Task: estimate the hybrid DFT (HSE06) result for the lanthanum thorium tantalum oxide LaThTaO6 (space group Cc, no. 9).
Answer: calculated min. direct gap 5.63 eV

Q: What does DFT (r2SCAN) give for the holmium mercury oxide Ho2HgO4 (space group C2/m, no. 12) (remark: 4f moments left out)?
A: The net magnetic moment μ is 0.0 μB per atom.

Q: What does r2SCAN+rVV10 give for the palladium antimonide PdSb2 (space group Pa-3, no. 205)?
A: The net magnetic moment μ is 0.0 μB per atom.

Task: estimate the r2SCAN+rVV10 result for Au3Cl3F4 (space group P-1, no. 2).
Answer: density 6.17 g/cc and cohesive energy 2.65 eV per atom

Task: estimate the diffusion Monte Carlo on cohesion (with LDA's fixed nodes, against r2SCAN) result for Li3Sc(BO3)2 (space group P21/c, no. 14).
Answer: DMC correction to the cohesive energy -0.01 eV per atom

Task: estimate the r2SCAN+U result for the cesium iron oxide Cs4Fe5O10 (space group I-4, no. 82).
Answer: volume 19 Å^3/atom

Task: estimate the r2SCAN+U result for the rubidium cobalt oxide RbCoO2 (space group I-42d, no. 122).
Answer: highest magnetic moment on any atom 2.73 μB, net magnetization 0.00 T and ferromagnetic stabilization energy relative to the lowest competing magnetic order -298.3 meV per magnetic atom

Q: What does r2SCAN+rVV10 give for NOCl (space group Pnma, no. 62)?
A: The calculated min. direct gap is 2.31 eV.

In the lab, N4S4F4 (P-421c) shows a density of 2.326 g/cm³ (tetragonal, 293 K).
Task: estimate the r2SCAN+D4 result for N4S4F4 (space group P-421c, no. 114).
Answer: density 2.49 g/cc and formation energy with respect to competing phases 403 meV atom⁻¹

When LaCoO3 (R-3c) is measured, the formation enthalpy is -2.554 eV/atom (powder, 298.15 K, acid solution calorimetry).
Task: estimate the r2SCAN+U result for the lanthanum cobalt oxide LaCoO3 (space group C2/c, no. 15).
Answer: enthalpy of formation -2.5 eV per atom

Q: What does hybrid DFT (HSE06) give for the potassium barium lanthanum iodide KBaLaI6 (space group P312, no. 149)?
A: The calculated band gap E_g is 4.5 eV.

Task: estimate the r2SCAN+rVV10 result for ordered AtI0.5Cl0.5 (space group Pm, no. 6).
Answer: volume 41 Å^3/atom

Task: estimate the r2SCAN+U+rVV10 result for the manganese tungsten chloride Mn3W2Cl12 (space group C2/m, no. 12).
Answer: density 3.76 g/cc and formation energy with respect to competing phases 39 meV atom⁻¹

Experimentally, NiCO3 (R-3c) has a volume of 8.98 Å³/atom (diffraction).
Q: What does r2SCAN+U give for gaspéite (NiCO3)?
A: The volume is 9 Å^3/atom.

Task: estimate the hybrid DFT (HSE06) result for I-Cu2MoS4.
Answer: calculated band gap E_g 1.9 eV

Q: What does the learned potential PET-OMATPES, at its own relaxed structure and not DFT's give for K2Fe7O10 (space group P31m)?
A: The equilibrium volume predicted by a machine-learned interatomic potential is 13.70 Å^3/atom, the ML-potential energy of formation for structures optimised with the same potential is -1.445 eV per atom and the machine-learned force field energy above the hull of competing phases at MLFF-optimised geometries is 110 meV atom⁻¹.

Q: What does DFT (r2SCAN) give for the sodium vanadium fluoride NaV2F6 (space group Pmn21, no. 31)?
A: The density is 3.49 g/cc, the formation energy with respect to competing phases is 14 meV atom⁻¹, the cohesive energy is 4.92 eV per atom and the N(E_F) is 0.39 per eV per atom.

Q: What does r2SCAN+rVV10 give for Cs3KHgSe3 (space group P-62c)?
A: The enthalpy of formation is -1.1 eV per atom.

Q: What does RPBE give for double perovskite Ba2ScNbO6 (space group Fm-3m, no. 225) (compare: mixture)?
A: The V_0 (RPBE) is 14.61 Å^3/atom and the energy of formation E_f at the RPBE level is -2.928 eV per atom.

Task: estimate the DFT (r2SCAN) result for intermetallic EuPt2Al2 (space group I4/mmm, no. 139).
Answer: density 10.29 g/cc, formation energy with respect to competing phases -55 meV atom⁻¹, cohesive energy 5.28 eV per atom and N(E_F) 0.58 per eV per atom

Task: estimate the DFT-PBE result for the iron vanadium molybdenum oxide FeVMoO7 (space group P-1, no. 2).
Answer: density 3.53 g/cc, formation energy with respect to competing phases -17 meV atom⁻¹ and cohesive energy 5.76 eV per atom

Q: What does DFT-PBE give for MnPdAs (space group P-62m)?
A: The density is 8.20 g/cc, the formation energy with respect to competing phases is 76 meV atom⁻¹, the cohesive energy is 3.75 eV per atom and the N(E_F) is 0.47 per eV per atom.

Task: estimate the HSEsol result for CsNbI4Cl2 (space group I-4m2, no. 119).
Answer: calculated min. direct gap 1.19 eV, density 3.87 g/cc and formation energy with respect to competing phases 28 meV atom⁻¹

Task: estimate the DFT (r2SCAN) result for the sodium praseodymium tin oxide NaPrSnO4 (space group Pmc21, no. 26) (remark: 4f moments left out).
Answer: net magnetic moment μ 0.0 μB per atom